Calculated properties

With DFT-PBEsol, we obtain for CdZnO2 (R3m) (remark: without LO-TO splitting) a highest zone-center phonon frequency of 540 cm-1. With DFT-PBEsol, we obtain for AlGa3P4 (I-42m) (remark: without LO-TO splitting) a highest zone-center phonon frequency of 439 cm-1. Calculations on rock-salt LaSe (Fm-3m) (+0.5% biaxial strain in the (001) plane) with DFT-PBEsol (remark: without LO-TO splitting) yield a highest zone-center phonon frequency of 189 cm-1. Calculations on Ag3In (Pmm2) with PET-MAD-S 1.6 (machine-learned potential) (remark: without LO-TO splitting) yield a highest zone-center phonon frequency of 157 cm-1. With DFT-r2SCAN, we obtain for AuCu3-type Pt<sub>3</sub>Y ((001) in-plane biaxial strain of -1%) (remark: without LO-TO splitting) a highest zone-center phonon frequency of 202 cm-1. As measured, PTa (non-centrosymmetric body-centred tetragonal (NbAs type), I41md) at ambient pressure has a highest zone-centre phonon of 410.9 cm⁻¹ (single crystal, 300 K, polarized micro-Raman). With DFT-PBEsol, we obtain for PTa (I4<sub>1</sub>md) (pressure: 4 GPa) (remark: without LO-TO splitting) a highest zone-center phonon frequency of 418 cm-1. Calculations on B<sub>2</sub>HfV (P4/mmm) with DFT-r2SCAN (remark: without LO-TO splitting) yield a highest zone-center phonon frequency of 725 cm-1. Measurements on Cl6Cs2NaY (Fm-3m) find a highest zone-centre phonon of 285 cm⁻¹ (Raman spectroscopy). Calculations on elpasolite Cl<sub>6</sub>Cs<sub>2</sub>NaY with DFT-PBEsol (remark: without LO-TO splitting) yield a highest zone-center phonon frequency of 285 cm-1. As measured, KMgF3 (Pm-3m) has a highest zone-centre phonon of 457 cm⁻¹ (at room temperature, by far-infrared reflectivity, on a single crystal). With SCAN, we obtain for perovskite KMgF3 (Pm-3m) (remark: without LO-TO splitting) a highest zone-center phonon frequency of 492 cm-1. With DFT-PBEsol, we obtain for Ir<sub>2</sub>Sb (Fm-3m) (remark: without LO-TO splitting) a highest zone-center phonon frequency of 228 cm-1. With PET-MAD-S 1.6 (machine-learned potential), we obtain for HgMgS<sub>2</sub> (P-4m2) (remark: without LO-TO splitting) a highest zone-center phonon frequency of 348 cm-1. With DFT-PBEsol, we obtain for AlAuCu (F-43m) (remark: without LO-TO splitting) a highest zone-center phonon frequency of 248 cm-1. Calculations on CuPt (P-6m2) with DFT-PBEsol (remark: without LO-TO splitting) yield a highest zone-center phonon frequency of 237 cm-1. Calculations on C<sub>2</sub>GeSi (R3m) ((0001) in-plane biaxial strain of +2%) with DFT-PBEsol (remark: without LO-TO splitting) yield a highest zone-center phonon frequency of 912 cm-1. With EAM (force field), we obtain for hexagonal close-packed Re ((10-10) in-plane biaxial strain of -3%) (remark: without LO-TO splitting) a highest zone-center phonon frequency of 276 cm-1. Calculations on HfSiC2 (P3m1) (at 2 GPa) with DFT-PBEsol (remark: without LO-TO splitting) yield a highest zone-center phonon frequency of 792 cm-1.